Computed values

| crystal | symmetry | case | theory | remark | result | experimental value |
|---|---|---|---|---|---|---|
| SrPbTa2O6 | Fm-3m | - | r2SCAN meta-GGA | - | near-Fermi-level density of states (DOS, window half-width ≈ 0.4 eV) 0.312 states/eV per atom | - |
| cubic K2CuGaH6 | Fm-3m | at a pressure of 3 GPa | DFT (PBEsol) | - | unit-cell parameter a 7.387 Å; density ρ 3.584 g/cm³; mean nearest-neighbor separation 1.983 Å; mean distance d_avg of the 6 nearest atoms from the Cu site 1.819 Å | - |
| cubic AgCuPdSn | F-43m | - | PET-OMat-S (machine-learned potential) | - | formation energy from the elements -0.14 eV/atom | - |
| tetragonal ordered Mg0.5Zn0.5O | P4/mmm | - | PBE+D3 | - | calculated Eg (direct) 2.709 eV | Mg0.5Zn0.5O (alloy, P63mc): band gap 4.5 eV (film) |
| hexagonal Sc12MnCoTe4 | P-62m | - | DFT (PBEsol) | - | average volume per atom 20.9 Å3/atom | - |
| Ca2Zn3O5 | R3m | - | DFT (PBEsol) | - | formation energy from the elements -1.95 eV/atom | - |
| tetragonal Pb2MnHgO4 | P4/mmm | - | LAK | doubtful: it includes the strain energy of another functional's geometry | formation energy from the elements -1.39 eV/atom | - |
| AgCu | P3m1 | -1.5% biaxial strain in the (11-20) plane | DFT-LDA | - | near-Fermi-level density of states (DOS, window half-width ≈ 0.2 eV) 0.270 states/eV per atom; mean carrier speed at the Fermi energy 11.48 10⁵ m/s; average in-plane normal stress (+ tensile, − compressive) -2.407 GPa | - |
| orthorhombic Au2Pd2SnSb | Pmm2 | - | r2SCAN meta-GGA | - | near-Fermi-level density of states (DOS, window half-width ≈ 0.4 eV) 0.435 states/eV per atom | - |
| InGaAlP3 | P3m1 | +3% biaxial strain in the (0001) plane | DFT (PBEsol) | - | calculated bandgap energy 0.79 eV | - |
| hexagonal zinc sulphide | - | (0001)-plane biaxial strain: -1% | r2SCAN meta-GGA | - | strain component in the direction normal to (0001) 0.574 % | - |
| tetragonal In2GaP3 | I-4m2 | - | MACE-MPA-0 (machine-learned potential) | - | shear modulus (VRH average) 32.96 GPa; Young's modulus (Voigt–Reuss–Hill average) 85.69 GPa; elastic modulus C11 119.8 GPa; elastic modulus C12 33.63 GPa; elastic modulus C13 57.45 GPa; elastic modulus C33 106.4 GPa | - |
| tetragonal LaLuAl2O6 | I-42m | (001)-plane biaxial strain: +1% | DFT (PBE) | - | me* 0.77 m0 | - |
| SnGe4Si | P21 | - | DFT (PBE) | - | average volume per atom 25.5 Å3/atom | - |
| MgNb2O6 | Cmmm | - | SevenNet-0 (machine-learned potential) | - | lowest zone-centre optic mode frequency (negative when imaginary) -118.8 cm⁻¹ | - |
| cubic Ca3In | Fm-3m | - | DFT (PBEsol) | - | formation energy from the elements -0.25 eV/atom | - |
| orthorhombic WSnS4 | Imma | - | DFT (PBEsol) | - | average volume per atom 22.3 Å3/atom | - |
| vacancy-ordered double perovskite Cs2SnBr6 | Fm-3m | - | DFT (PBE) | - | me* 0.40 m0 | - |
| trigonal ordered Si0.125Ge0.875 | P3m1 | uniaxially strained by -4.5% along [0001] | GFN1-xTB (tight binding) | without LO-TO splitting | highest optical phonon frequency at Γ 338 cm⁻¹ | - |
| Al5NP4 | R3m | - | MACE-MPA-0 (machine-learned potential) | - | elastic modulus C44 38.32 GPa; polycrystalline Poisson's ratio ν (Hill average) 0.327; calculated Vickers hardness (empirical relation) 5.995 GPa; polycrystalline longitudinal sound velocity 7.967 km/s; polycrystalline transverse sound velocity 4.043 km/s; Debye temperature derived from elastic moduli 508.7 K | - |
| monoclinic La3Sc2N5 | C2/m | at a pressure of 6 GPa | PET-OMAD-S (machine-learned potential) | - | average volume per atom 14.6 Å3/atom | - |
| trigonal AlBN2 | P3m1 | uniaxially strained by -1% along [11-20] | GW (G0W0@PBE) | - | calculated bandgap energy 5.48 eV | - |
| cadmium telluride | - | - | r2SCAN meta-GGA | - | calculated bandgap energy 1.17 eV | band gap 1.47 eV (direct) |
| trigonal InGa3N3Sb | P3m1 | - | rVV10 | - | average volume per atom 16.7 Å3/atom | - |